Calculated properties

Task: estimate the LDA result for ordered Sn0.5Si0.5S2 [P-4m2] (remark: without LO-TO splitting).
Answer: highest optical phonon frequency at Γ 592 cm⁻¹

Task: estimate the PBEsol+D3 result for cuprite Cu2O.
Answer: single-crystal elastic constant C11 125.5 GPa, single-crystal elastic constant C12 130.4 GPa and single-crystal elastic constant C44 -13.64 GPa
In experiments on Cu2O (Pn-3m), the C11 is 121 GPa, the C12 is 105 GPa and the C44 is 10.9 GPa (4 K, ultrasonic pulse echo).

Q: What does LDA give for BAlAsSb [R3m]?
A: The frequency of the lowest Γ-point optical mode (negative values denote imaginary frequencies) is 64.85 cm⁻¹.

Task: estimate the PET-MAD-S 1.6 (machine-learned potential) result for B2 LaMg.
Answer: volume 31.6 Å³ per atom
When it is measured, the volume is 31.05 Å³/atom (diffraction).

Task: estimate the GFN1-xTB (tight binding) result for GeSi2N4 [Cc] (under biaxial strain of -2% in the (001) plane).
Answer: volume 10.6 Å³ per atom

Task: estimate the r2SCAN+SOC result for LiBiTi2O6 [R3].
Answer: harmonic average of the effective mass of holes over crystal directions 2.210 mₑ

Task: estimate the PBE result for a two-dimensional crystal of GeSe2 (biaxial in-plane strain ε = +0.8%).
Answer: ionisation energy 5.91 eV

Task: estimate the PET-OMat-S (machine-learned potential) result for InGaAlSb3 [P3m1].
Answer: Voigt–Reuss–Hill shear modulus 22.14 GPa, Young's modulus E in the Hill approximation 56.49 GPa, single-crystal elastic constant C11 72.85 GPa, single-crystal elastic constant C12 30.20 GPa, single-crystal elastic constant C13 21.32 GPa and single-crystal elastic constant C33 86.37 GPa

Q: What does PBEsol give for La3Sn [Pm-3m]?
A: The volume is 30.2 Å³ per atom.
Experiment gives it a volume of 33.65 Å³/atom (diffraction).

Task: estimate the GW (G₀W₀@PBEsol) result for InGaAl2Se6 [R3] (ε_[11-20] = -1%, uniaxial) (remark: doubtful: the step to a band edge, which was taken from another method's bands, may not hold here).
Answer: calculated bandgap 0.85 eV

Q: What does MS2 give for WHfS3Te [P3m1]?
A: The density of states within about 0.2 eV of the Fermi energy is 0.415 states/eV per atom.

Q: What does PET-OMAD-S (machine-learned potential) give for Cs2CuGaCl6 [P-3m1]?
A: The ΔHf is -1.39 eV per atom.

Task: estimate the AM05 result for SnSiWO6 [R3] (ε_[0001] = +1.5%, uniaxial).
Answer: calculated direct gap Eg,dir 1.703 eV

Task: estimate the PBE result for Fe3CoNi2 [P4/mmm].
Answer: ΔHf -0.02 eV per atom

Task: estimate the WC result for WGeSi [Fdd2].
Answer: density of states within about 0.2 eV of the Fermi energy 0.412 states/eV per atom

Q: What does PBE+D3(BJ) give for VSnS4 [C2/m]?
A: The density of states within about 0.2 eV of the Fermi energy is 0.437 states/eV per atom, the spin polarisation of the electronic states near the Fermi level is 57.84 % and the largest single-site spin moment (m_max) is 0.774 μB.

Task: estimate the LDA result for YPt3B [R-3m].
Answer: ΔHf -0.75 eV per atom

Task: estimate the rev-vdW-DF2 result for Ge2BiGaTe5 [P3m1].
Answer: ρ_calc 6.765 g/cm3, mean nearest-neighbour distance 2.944 Å, a-axis lattice constant 4.226 Å, lattice constant c 16.86 Å and ⟨dNN⟩ (Bi site, 6-fold coordination) 3.163 Å

Task: estimate the revTPSS result for Si4GeSn3 [Cmm2] (+1.6% biaxial strain in the (001) plane, other dimensions held).
Answer: density of states within about 0.2 eV of the Fermi energy 0.032 states/eV per atom, strain energy per atom 5.739 meV/atom and average in-plane stress (tensile positive) 2.173 GPa

Q: What does r2SCAN give for Th3B2C3 [P2/m] (+2% uniaxial strain along [001])?
A: The a-axis lattice constant is 3.733 Å, the unit cell dimension b is 3.781 Å, the lattice constant c is 9.433 Å, the ρ_calc is 9.546 g/cm3, the mean nearest-neighbour distance is 2.077 Å and the shortest Th–X distance (X in the first shell) is 2.573 Å.
In experiments on Th3B2C3 (P2/m), a = 3.703 Å (single crystal, single-crystal X-ray diffraction, on the paper's own axes). In experiments on unstrained Th3B2C3 (P2/m), the density is 9.94 g/cm³ (from unit cell).

Q: What does PBE give for Ti2NbVSi4 [Pmm2]?
A: The volume is 14.6 Å³ per atom.

Task: estimate the PBE result for AgAlSSe [Cc] (+0.75% biaxial strain in the (010) plane).
Answer: maximum first-shell Ag–neighbour separation r_max 2.697 Å and out-of-plane strain normal to (010) -0.683 %

Q: What does r2SCAN give for CaCd2P2 [P-3m1] (pressurized to 1.5 GPa)?
A: The calculated direct gap Eg,dir is 1.363 eV.
Experimentally, CaCd2P2 (P-3m1) at ambient pressure has a band gap of 1.58 eV (powder, photoluminescence).

Task: estimate the MACE-MPA-0 (machine-learned potential) result for Pb3CdSn2Te6 [Amm2].
Answer: volume 33.6 Å³ per atom

Q: What does PET-OMat-S (machine-learned potential) give for SrNb2C2 [P2/m] (under biaxial strain of -1% in the (001) plane)?
A: The volume is 17.4 Å³ per atom.

Q: What does PBE give for a two-dimensional crystal of RuFeBr6 (biaxial in-plane strain ε = -0.8%)?
A: The density of states within about 0.2 eV of the Fermi energy is 1.165 states/eV per atom, the spin polarisation of the electronic states near the Fermi level is -0.99 % and the largest single-site spin moment (m_max) is 3.510 μB.

Q: What does PBEsol give for Ta2S5 [Pmm2]?
A: The ΔHf is -0.73 eV per atom.

Task: estimate the PBEsol result for YSc2InN4 [I4/mmm] (shear strain of +2.25% between the [110] and [001] directions).
Answer: strain energy per atom 2.476 meV/atom and shearing stress 2.842 GPa

Task: estimate the SevenNet-0 (machine-learned potential) result for Li4NiF7 [F-43m].
Answer: Voigt–Reuss–Hill shear modulus 11.16 GPa, Young's modulus E in the Hill approximation 30.92 GPa, single-crystal elastic constant C11 52.72 GPa, single-crystal elastic constant C12 41.23 GPa, single-crystal elastic constant C44 17.37 GPa and Hill-averaged Poisson ratio 0.386

Q: What does GFN1-xTB (tight binding) give for GaAl4P3As2 [Imm2]?
A: The volume is 21.7 Å³ per atom.

Q: What does PBE give for Sc2Pt3Si2 [Pbam] (under biaxial strain of +1.5% in the (010) plane)?
A: The volume is 16.6 Å³ per atom.
When unstrained Sc2Pt3Si2 (Pbam) is measured, the volume is 15.87 Å³/atom (298 K, diffraction).

Task: estimate the PBEsol result for VMn [Pm-3m] (under biaxial strain of -1% in the (001) plane).
Answer: DOS at the Fermi level 0.291 states/eV per atom, average Fermi velocity 5.939 10⁵ m/s, strain energy per atom 4.599 meV/atom and average in-plane stress (tensile positive) -6.239 GPa